Calculated properties

| Formula | Symmetry | Case | Theory | Remark | top zone-centre optical mode [cm-1] | experiment |
|---|---|---|---|---|---|---|
| Ta2Cr2AlC3 | P63/mmc, #194 | - | MACE-MPA-0 (machine-learned potential) | without LO-TO splitting | 629 | - |
| Na2LiRhH6 | P-3m1, #164 | - | MACE-MPA-0 (machine-learned potential) | without LO-TO splitting | 1842 | - |
| wurtzite indium nitride | P63mc, #186 | - | DFT (LDA) | without LO-TO splitting | 580 | InN (F-43m): highest zone-centre phonon 457 cm⁻¹ (film, Raman scattering) |
| Ti2N2S | Cmc21, #36 | uniaxial strain ∥ [001]: -2% | DFT-r2SCAN | without LO-TO splitting | 788 | - |
| LaLuRu2O6 | R3, #146 | - | SevenNet-0 (machine-learned potential) | doubtful: it relaxed to a cell whose proportions differ from the given one's by over 8%; without LO-TO splitting | 597 | - |
| Ge3Sn4C3 | R3m, #160 | - | PET-MAD-S 1.6 (machine-learned potential) | without LO-TO splitting | 1106 | - |
| Mg3RuAu2 | P4/mmm | - | DFT-PBEsol | without LO-TO splitting | 334 | - |
| VNi7 | P-6m2 | - | DFT-r2SCAN | without LO-TO splitting | 304 | - |
| Sn3CdS4 | Pm-3m | - | PET-OMat-S (machine-learned potential) | without LO-TO splitting | 136 | - |
| C16H10O4S10 | P-1, #2 | - | r²SCAN+D3(BJ) | without LO-TO splitting | 3182 | - |
| Nb3VSe8 | P-6m2, #187 | - | rVV10 | without LO-TO splitting | 300 | - |
| Sr4Al5Si | Amm2 | - | DFT-PBEsol | without LO-TO splitting | 370 | - |
| tetragonal SrTiO3 | I4/mcm | -3% biaxial strain in the (001) plane, other dimensions held | DFT-PBEsol | without LO-TO splitting | 879 | unstrained SrTiO3 (cubic perovskite, Pm-3m): highest zone-centre phonon 546.1 cm⁻¹ (single crystal, 300 K, FTIR reflectivity) |
| Ga4AlInN6 | Cmmm, #65 | uniaxial strain ∥ [001]: +0.8% | GFN1-xTB (tight binding) | without LO-TO splitting | 447 | - |
| Sc2SbSe | Pmmn | - | DFT-PBEsol | without LO-TO splitting | 275 | - |
| Mn2P (dimanganese phosphide) | I4/mcm, #140 | - | MACE-MPA-0 (machine-learned potential) | without LO-TO splitting | 305 | - |
| BiCrCl6 | C2 | - | rVV10 | without LO-TO splitting | 306 | - |
| ordered Sc4.5Al1.5N | P-3m1, #164 | - | MACE-MPA-0 (machine-learned potential) | without LO-TO splitting | 444 | - |
| LuHgPb | P63/mmc, #194 | - | DFT-HSE06 | without LO-TO splitting | 122 | - |
| BaPdCl6 | R-3m, #166 | - | PET-OMat-S+D3(BJ) (machine-learned potential) | without LO-TO splitting | 310 | - |
| InSbSeTe2 | R3m, #160 | - | rev-vdW-DF2 | without LO-TO splitting | 171 | - |
| Rb2TaBr2I4 | I4/mmm, #139 | - | SevenNet-l3i5 (machine-learned potential) | without LO-TO splitting | 189 | - |
| MgInF5 | C2/c | - | MACE-MPA-0 (machine-learned potential) | without LO-TO splitting | 563 | - |
| Pt3PdCo4 | P4mm, #99 | - | DFT (LDA) | without LO-TO splitting | 283 | - |